{"formula": "Sc2InGaO6", "sg": "P-6m2, hexagonal", "case": "under 3 GPa pressure", "xc": "r²SCAN+rVV10", "computed smallest direct gap [eV]": 3.284}
{"formula": "Pb2ZrTiO6 (lead zirconate titanate 50/50)", "sg": "Pmm2, orthorhombic", "xc": "HSE06", "computed smallest direct gap [eV]": 3.683}
{"formula": "KO3Cl", "sg": "Pnma, orthorhombic", "xc": "WC", "computed smallest direct gap [eV]": 5.639, "experimental value": "KO3Cl (P21/m): band gap = 8.0 eV (reflection and photoemission yield spectra)"}
{"formula": "CdF2", "sg": "Pnma", "xc": "PBE0@PBE", "computed smallest direct gap [eV]": 5.654, "experimental value": "CdF2 (Fm-3m): smallest direct gap = 8.7 eV"}
{"formula": "TiSiO4 (titanium orthosilicate)", "sg": "P2, monoclinic", "case": "(100) plane strained biaxially by +1.5%", "xc": "PBEsol+U", "computed smallest direct gap [eV]": 4.267}
{"formula": "Cs2LiLaCl6 (cesium lithium lanthanum chloride)", "sg": "P4/mmm, tetragonal", "case": "(001) plane strained biaxially by -3%", "xc": "r²SCAN0", "computed smallest direct gap [eV]": 6.000}
{"formula": "Sr2HfSiO6", "sg": "Fm-3m", "xc": "PBEsol", "computed smallest direct gap [eV]": 4.292}
{"formula": "TlAlH4", "sg": "I4/mcm, tetragonal", "xc": "HSE06", "computed smallest direct gap [eV]": 0.643}
{"formula": "Sr2MgWO6 (strontium magnesium tungstate)", "sg": "I4/m, tetragonal", "case": "under 10 GPa pressure", "xc": "HSE06@PBE", "computed smallest direct gap [eV]": 4.873, "experimental value": "Sr2MgWO6 (I4/m) at ambient pressure: optical gap = 3.6 eV (at room temperature, from the onset of optical absorption)"}
{"formula": "MgCdSn2O6", "sg": "R3", "case": "at 8 GPa", "xc": "PBE", "computed smallest direct gap [eV]": 1.955}
{"formula": "HfSiO4 (hafnium(IV) silicate)", "sg": "I41/amd, tetragonal", "xc": "LAK", "computed smallest direct gap [eV]": 6.287}
{"formula": "ordered Mg0.25Zn0.75S", "sg": "P3m1, trigonal", "case": "(0001) plane strained biaxially by +1.5%", "xc": "PBEsol", "computed smallest direct gap [eV]": 2.143, "experimental value": "Mg0.25Zn0.75S (alloy, P63mc): band gap = 3.95 eV (film, 300 K, optical transmission)"}